Within DD-r²SCANH with spin-orbit coupling, RhSiSe (space group P2_1/c) is found to have a theoretical energy band gap of 0.98 eV.
Within r²SCAN, TiSnO4 (space group Pca2_1) is found to have a theoretical energy band gap of 3.31 eV.
MgAl2SiAs4 (space group I-42m) was studied in HSE06, where its theoretical energy band gap equals 1.99 eV.
Cu2CdSiTeS3 (space group Cm) was studied in HSE06, where its theoretical energy band gap equals 1.73 eV.
ThIr3B2 (space group P6/mmm) was studied in r²SCAN, where its theoretical energy band gap equals 0.00 eV. When ThIr3B2 (P6/mmm) is measured, the band gap is 0 eV (hP6 (CaCu5 type), a metal, no gap).
InGaS2 (space group P2/m) was studied in HSE06, where its theoretical energy band gap equals 2.65 eV.
Within HSE06, HgGe6SiSbAs (space group Imm2) is found to have a theoretical energy band gap of 0.00 eV.
rhodium vanadate (space group P4_3) was studied in HSE06, where its theoretical energy band gap equals 1.94 eV.
Cs2SrCdBiAs (space group Pbam) was studied in HSE06, where its theoretical energy band gap equals 0.59 eV.
HfB2O5 (space group P4/nbm) was studied in HSE06, where its theoretical energy band gap equals 6.86 eV.
Within HSE06+D3, Ag2ZnGeTe4 (space group P3m1) is found to have a theoretical energy band gap of 0.00 eV.
Within HSE06+D3, Cs3PtGa2Sb3 (space group P-62m) is found to have a theoretical energy band gap of 0.00 eV.
As2O2Se (space group P1) was studied in HSE06, where its theoretical energy band gap equals 2.89 eV.
Sr3Mg3Mn2Pt4O18 (space group C2/m) was studied in r²SCAN, where its theoretical energy band gap equals 1.72 eV.
Within DD-r²SCANH with spin-orbit coupling, filled skutterudite CeFe4P12 (space group Im-3) is found to have a theoretical energy band gap of 0.73 eV. Experimentally, it has an optical gap of 0.23 eV (filled skutterudite, optical).
Within HSE06, indium monotelluride (space group R3m) is found to have a theoretical energy band gap of 1.02 eV. In experiments on InTe (tetragonal TlSe-type, I4/mcm), the band gap is 0.4 eV (77 K, scanning tunnelling spectroscopy).
TlEr2W2O8(AsO4) (space group C2/c) was studied in PBE0 (remark: 4f levels left out), where its theoretical energy band gap equals 6.35 eV.
Li2UON2 (space group P4/mmm) was studied in r²SCAN, where its theoretical energy band gap equals 0.00 eV.
ZnMn2WN4 (space group Pmn21) was studied in HSE06, where its theoretical energy band gap equals 3.05 eV.
ZnGeAsP (space group Cc) was studied in DD-r²SCANH with spin-orbit coupling, where its theoretical energy band gap equals 1.52 eV.
scandium aluminate (space group C2/m) was studied in HSE06, where its theoretical energy band gap equals 6.12 eV.
CuPt3O4 (space group Pmna) was studied in HSE06, where its theoretical energy band gap equals 1.64 eV.
Within HSE06, MgMo2O6 (space group P4_2/mnm) is found to have a theoretical energy band gap of 2.26 eV.
Within HSE06, Hf2CoCuSn2 (space group P-42c) is found to have a theoretical energy band gap of 0.44 eV.
Ga3OCl5 (space group P-1) was studied in r²SCAN, where its theoretical energy band gap equals 4.21 eV.
Within HSE06, Co3Ga3O8 (space group R-3m) is found to have a theoretical energy band gap of 3.19 eV.
Within r²SCAN+rVV10, Mg3H4O (space group R-3m) is found to have a theoretical energy band gap of 4.36 eV.
Within HSE06, HgZn2Sb3 (space group P2_1/c) is found to have a theoretical energy band gap of 0.20 eV.
Within r²SCAN+rVV10, Ba2ZnSbO6 (space group Fm-3m) is found to have a theoretical energy band gap of 0.00 eV.
LuAlO3 (space group P63/mmc) was studied in HSE06, where its theoretical energy band gap equals 5.27 eV.
Within DD-r²SCANH with spin-orbit coupling, In3GaS4 (space group R3m) is found to have a theoretical energy band gap of 2.21 eV.
Within HSE06, LiZrPtIn (space group F-43m) is found to have a theoretical energy band gap of 1.44 eV.